DFT results

PBE0 gives Ge-site Si (Si(Ge)) in Ga₂GeS in #122 (1 in 8) a computed width of the largest electronic gap close to EF of 2.211 eV and a computed E_LUMO − E_HOMO of 2.211 eV.
DFT-LDA predicts that Li₂CO₃ in #193 has a computed width of the largest electronic gap close to EF of 3.677 eV and a computed E_LUMO − E_HOMO of 3.677 eV. Experimentally, Li2CO3 (C2/c) has an optical gap of 7.5 eV (roughly, between 7.1 and 7.6 eV by the onset's assumed shape, at 295 K, by reflection electron energy loss spectroscopy).
DD-RSH-CAM predicts that a neutral S vacancy in ZrSHCl in R3m (28-atom cell) has a computed width of the largest electronic gap close to EF of 1.682 eV and a computed E_LUMO − E_HOMO of 1.232 eV.
HSE06 hybrid DFT gives RbSb in #19 a computed width of the largest electronic gap close to EF of 1.093 eV and a computed E_LUMO − E_HOMO of 1.093 eV. Measurements on it find a band gap of 0.88 eV.
HSE06+D3(BJ) gives In₂Ga₂SSe₃ in #1 a computed width of the largest electronic gap close to EF of 1.370 eV and a computed E_LUMO − E_HOMO of 1.370 eV.
DFT-LDA predicts that Se-site Te (Te(Se)) in Tl₂HgSnSe₄ in #121 (25% Te) has a computed width of the largest electronic gap close to EF of 0.481 eV and a computed E_LUMO − E_HOMO of 0.481 eV. When undoped Tl2HgSnSe4 (I-42m) is measured, the band gap is 1.26 eV.
r2SCAN+rVV10 gives Cu₁₀In₅B₅As₂S₁₈ in #1 (close pair) a computed width of the largest electronic gap close to EF of 1.284 eV and a computed E_LUMO − E_HOMO of 0.000 eV.
SCAN+rVV10 predicts that GaAl₃B₂As₆ in #156 has a computed width of the largest electronic gap close to EF of 0.444 eV and a computed E_LUMO − E_HOMO of 0.444 eV.
DD-PBE0 gives Si-site Sb (Sb(Si)) in SrSiO₃ in #33 (1 in 8) (remark: doubtful) a computed width of the largest electronic gap close to EF of 4.262 eV.
GW (G0W0 from r2SCAN) predicts that Sb-site As (As(Sb)) in Sb₂Se₂Te in #166 (1 in 14) has a computed width of the largest electronic gap close to EF of 0.802 eV and a computed E_LUMO − E_HOMO of 0.802 eV.
OFR2 gives Zr₂IBr₅ in #38 a computed width of the largest electronic gap close to EF of 1.188 eV and a computed E_LUMO − E_HOMO of 0.198 eV.
HISS predicts that a neutral O vacancy (V(O)) (site 3 of 3) in CaSnAs₂O₈ in #12 (48-atom cell) has a computed width of the largest electronic gap close to EF of 4.590 eV and a computed E_LUMO − E_HOMO of 4.590 eV.
GW (G0W0 from PBEsol) predicts that Se-site S (S(Se)) in Sr₃Sc₂Cu₂O₅Se₂ in #139 (1 in 4) has a computed width of the largest electronic gap close to EF of 2.607 eV and a computed E_LUMO − E_HOMO of 2.607 eV. Experiment gives undoped Sr3Sc2Cu2O5Se2 (I4/mmm) a band gap of 2.9 eV.
DFT (PBEsol) predicts that a neutral Nb vacancy (V(Nb)) in Rb₃NbSe₃Te in #160 (32-atom cell) (remark: doubtful) has a computed width of the largest electronic gap close to EF of 0.672 eV.
r2SCAN+SOC predicts that Al₃B₂P₄As in #8 has a computed width of the largest electronic gap close to EF of 0.922 eV and a computed E_LUMO − E_HOMO of 0.922 eV.
HSEsol gives In-site Ta (Ta(In)) in CuAu-ordered CuInS₂ (1 in 8) a computed width of the largest electronic gap close to EF of 1.202 eV and a computed E_LUMO − E_HOMO of 0.387 eV. When undoped CuInS2 (I-42d) is measured, the band gap is 1.39 eV (powder, diffuse reflectance).